[DD-r2SCANH] carbon dioxide in #136: calculated band gap = 11.94 eV
[r2SCAN+D4] AgCuS in Cmcm: calculated minimum direct band gap = 0.464 eV [measured: AgCuS (room-temperature orthorhombic (beta), Cmc21): band gap 0.9 eV (optical diffuse reflectance)]
[LAK] A15 Ta₃Sb (remark: doubtful: the average over energy may be far from the value at the Fermi level itself, and can even change the other way): D(E) averaged from about 0.2 eV below to about 0.2 eV above EF = 0.333 states/eV per atom
[EAM (force field)] Co₃CuAl₂ in #156 (remark: doubtful: it relaxed to a cell whose proportions differ from the given one's by over 8%): lowest optical phonon frequency at Γ (imaginary shown as negative) = 44.65 cm-1
[mTASK] Sr₂CN₂H₂ in #164: calculated band gap = 6.28 eV
[DFT (PBEsol)] In₄NPAs₂ in #115: c44 = 35.90 GPa, isotropic Poisson ratio (VRH) = 0.320, empirically estimated Vickers hardness = 4.350 GPa, polycrystalline longitudinal sound velocity = 4.365 km/s, polycrystalline transverse sound velocity = 2.247 km/s, ΘD (elastic) = 260.4 K
[DFT (PBEsol)] Mg₂Zn₃S₄Se in #44: calculated minimum direct band gap = 2.156 eV
[PET-OMat-S (machine-learned potential)] Sr₂Ni₄Si₃ in #119: lowest optical phonon frequency at Γ (imaginary shown as negative) = 80.56 cm-1
[DFT (PBEsol)] TaTi₂O₆ in #162, P-31m order with 33% unlike pairs: D(E) averaged from about 0.4 eV below to about 0.4 eV above EF = 0.544 states/eV per atom, DOS spin polarization near EF = 16.72 %, largest on-site spin moment = 0.231 μB
[rev-vdW-DF2] Sn2GeSe6 in R-3: E_form = -0.26 eV per atom
[DFT (PBEsol)] Cr₅Ge₃ in #140: E_form = -0.04 eV per atom
[DFT (r2SCAN)] Pt₄Ni₄Ga in #139: magnetic moment = 0.41 μB/atom
[rVV10] C₂₀H₁₆Br₄FeS₈Se₈ in #2, -1% uniaxial strain along [010]: magnetic moment = 0.08 μB/atom
[r2SCAN+D3(BJ)] Hf2SnS4Te2 in P3m1: a-axis lattice constant = 3.748 angstrom, c-axis length = 18.75 angstrom, ρ_calc = 6.255 g/cc, mean nearest-neighbour distance = 2.634 angstrom, minimum first-shell distance around S = 2.525 angstrom, longest S bond length in the first coordination shell = 2.601 angstrom
[PET-OMat-S (machine-learned potential)] AlMo₂Mn in #216 (remark: not the ground state): bulk modulus K = 156 GPa
[MGGAC] AuInS₂ in #84, +1% biaxial strain in the (001) plane, other dimensions held: conduction-band effective mass = 1.44 m0
[HSEsol] MgCd₃Ga₅ in #42: calculated band gap = 0.00 eV
[PET-MAD-S 1.6 (machine-learned potential)] Zn₄S₂SeTe in #156: volume = 22.5 Å^3/atom
[PET-OMAD-S (machine-learned potential)] CGe₁₃Si₂ in #156: bulk modulus K = 73 GPa
[r2SCANh] MgPbSnTe3 in P3m1, +3% uniaxial strain along [0001], other dimensions held: calculated band gap = 0.54 eV
[MGGAC] CuAsSe₄ in #12: D(E) averaged from about 0.2 eV below to about 0.2 eV above EF = 0.502 states/eV per atom
[DFT (PBEsol)] La₃RhIn₃Sn₂ in #189: D(E) averaged from about 0.2 eV below to about 0.2 eV above EF = 0.403 states/eV per atom
[DFT (r2SCAN)] DyIrInGa₄ in #123: D(E) averaged from about 0.2 eV below to about 0.2 eV above EF = 0.662 states/eV per atom, DOS spin polarization near EF = -63.25 %, largest on-site spin moment = 4.688 μB
[DFT (r2SCAN)] antiperovskite Ba3SnO in Pm-3m, -1.5% biaxial strain in the (001) plane: volume = 32.0 Å^3/atom [measured: unstrained Ba3SnO (Pm-3m): volume 32.34 Å³/atom (diffraction)]